formula  space group  case  functional  remark  result  experimental value
ZrGeSi₄N₈  R3m, no. 160  -  DFT-PBE  -  CBM effective mass 0.33 m_0  -
HfZrS₄  I-4m2, no. 119  -  DFT-PBEsol  -  minimum optical phonon frequency ω_min at the Γ point (imaginary modes negative) 30.71 cm-1  -
MgZn₅S₆  R3, no. 146  -  MACE-MPA-0 (machine-learned potential)  -  isotropic shear modulus μ (Hill approximation) 28.42 GPa; E_VRH 74.58 GPa; C11 107.0 GPa; C12 52.88 GPa; C13 39.55 GPa; C33 118.0 GPa  -
Sr₂TiSnO₆  P4/mmm, no. 123  -  DFT-r2SCAN  -  density ρ 5.714 g/cc; mean distance to the closest neighbouring atom 2.138 Å; a 5.638 Å; c 4.002 Å; mean distance d_avg of the 6 nearest atoms from the Ti site 1.965 Å  -
MgO2  Fm-3m  -  RPBE  -  formation energy from the elements -0.92 eV/atom  MgO2 (Pa-3): formation enthalpy = -622 kJ/mol, or -2.15 eV/atom (298 K)
Al₄Te₂SeS  P3m1, no. 156  under 0.5 GPa  PBE+D3(BJ)  doubtful  ε(0) 9.8  -
2H-SiC  P63mc  -0.5% uniaxial strain along [0001]  MACE-MPA-0+D3(BJ) (machine-learned potential)  -  ΔE vs. the undeformed cell 0.507 meV atom⁻¹; σ (uniaxial, tension positive) -3.160 GPa  -
Nb₃MoCo₈  P-4m2, no. 115  -  DFT-PBE  -  average DOS within approximately ±0.4 eV of the Fermi level 1.609 states/eV per atom; spin polarisation near the Fermi level -10.04 %; highest spin moment of any atom 0.488 μ_B  -
PtCu  Cmmm, no. 65  -  DFT-PBE  -  formation energy from the elements -0.09 eV/atom  -
NaNdS₂  R-3m, no. 166  (0001) biaxial strain, ε = -1%  DFT-PBE  without LO-TO splitting  highest optical phonon frequency at Γ 248 cm-1  -
Cu3AsS4  P-43m  -  PET-MAD-S 1.6 (machine-learned potential)  -  formation energy from the elements -0.05 eV/atom  Cu3AsS4 (phase not stated): formation enthalpy = -172.2 kJ/mol (298 K, EMF)
Ni₂PdIn₃  Cmmm, no. 65  -  DFT-r2SCAN  -  a 5.412 Å; b lattice parameter 9.217 Å; c 4.379 Å; density ρ 8.639 g/cc; mean distance to the closest neighbouring atom 2.659 Å; distance from palladium to the closest atom in its first coordination shell 2.672 Å  -
Ti₅CN₄  I4/m, no. 87  (001) biaxial strain, ε = +0.8%  DFT-PBE  -  volume 9.8 Å³/atom  -
barium fluoride  Fm-3m, no. 225  same cell size and shape as SrF₂  WC  without LO-TO splitting  highest optical phonon frequency at Γ 339 cm-1  unstrained BaF2 (fluorite, Fm-3m): highest zone-centre phonon = 240.9 cm⁻¹ (single crystal, 300 K, Raman spectroscopy)
NbVZn₆  P4/mmm, no. 123  (001) biaxial strain, ε = +3%  DFT (LDA)  -  average DOS within approximately ±0.2 eV of the Fermi level 0.467 states/eV per atom  -
LaPb₂TaO₆  C2/m, no. 12  -  DFT-PBE  doubtful: it includes the strain energy of another functional's geometry  formation energy from the elements -2.30 eV/atom  -
TiCoBi  F-43m, no. 216  -  DFT-PBEsol  -  formation energy from the elements -0.36 eV/atom  -
GeSiS₂Se₂  C2, no. 5  under uniaxial strain of -0.5% in the [001] direction  DFT-PBEsol  -  ΔE vs. the undeformed cell 0.050 meV atom⁻¹; σ (uniaxial, tension positive) -0.134 GPa  -
HfZr₂Nb₂N₅  R3m, no. 160  -  PET-MAD-S 1.6 (machine-learned potential)  -  minimum optical phonon frequency ω_min at the Γ point (imaginary modes negative) 84.60 cm-1  -
Y2HfTiO7  C2/m  C2/m order with 100% unlike pairs  DFT-PBE  -  hole conductivity effective mass (directional harmonic mean) 1.562 m_0; highest phonon frequency at q = 0 for the cell used in the calculation 837.2 cm-1; total energy with respect to the Cm-ordered phase 0.241 meV atom⁻¹  -
HgZnSTe  R3m, no. 160  under 6 GPa  Stillinger-Weber (force field)  -  volume 24.7 Å³/atom  -
potassium hexachlorostannate  Fm-3m, no. 225  -  MACE-MPA-0+D3(BJ) (machine-learned potential)  -  formation energy from the elements -1.73 eV/atom  formation enthalpy = -1477 kJ/mol, or -1.7009 eV/atom (298 K)
Co₃NiV₈  Pm-3m, no. 221  -  DFT-PBEsol  -  density ρ 6.456 g/cc; mean distance to the closest neighbouring atom 2.372 Å; a 5.489 Å; mean distance d_avg of the 4 nearest atoms from the V site 2.377 Å  -
In₂Ga₃PAs₄  R3m, no. 160  -  DFT-r2SCAN  -  formation energy from the elements -0.41 eV/atom  -